According to r²SCAN, CuH₂AsO₄ in Pna2₁, #33 (uniaxial strain ε = -0.5% along [010]) has a calculated bandgap energy of 0.40 eV. According to r²SCAN, CaSr3 in Pm-3m (remark: doubtful) has an average DOS within approximately ±0.2 eV of the Fermi level of 1.269 states/eV per atom and an average band velocity magnitude at EF of 3.205 10⁵ m/s. According to LDA, Li2TaNbO6 in R3 (+1.2% uniaxial strain along [0001]) has an effective mass of electrons of 1.10 m0. At the PBEsol+D3(BJ) level, InAl₂BP₄ in P3m1, #156 (uniaxial strain ε = +1.5% along [0001]) shows a lowest ω_opt(Γ) (< 0 if imaginary) of 49.05 cm^-1. According to GGA-PBEsol, α-quartz BeF2 in P3121 has a volume of 11.5 Å³/atom. In experiments on it, the volume is 11.21 Å³/atom (100 K, diffraction). According to GGA-PBE, Mo2Se3Te in P3m1 (-2.4% biaxial strain in the (0001) plane) has an effective mass of electrons of 0.45 m0. According to GGA-PBE, ScCrC₂ in Cmcm, #63 has a volume of 10.3 Å³/atom. At the rev-vdW-DF2 level, Al₂Cd in I4/mmm, #139 shows an average band velocity magnitude at EF of 13.70 10⁵ m/s. At the rigid-ion Morse (force field) level, Mg2TiSiO6 in R-3 (R-3 order with 0% unlike pairs) shows a volume of 10.0 Å³/atom. At the B3LYP level, ordered W₀.₇₅Mo₀.₂₅Se₁.₂₅Te₀.₇₅ in Pm, #6 (+5.4% [010]/[001] shear strain) (remark: doubtful: the step to a band edge, which was taken from another method's bands, may not hold here) shows a calculated Eg^dir of 1.569 eV. According to GGA-PBE, IrPt₂PdSi₄ in Pm, #6 (uniaxial strain ε = +1.5% along [001]) has a d_max from Ir to its first coordination shell of 2.984 angstrom and a mean lateral strain ε_lat of -0.500 %. At the PBE0@PBE level, cubic potassium cadmium fluoride (under an applied pressure of 6 GPa) shows a calculated bandgap energy of 5.86 eV.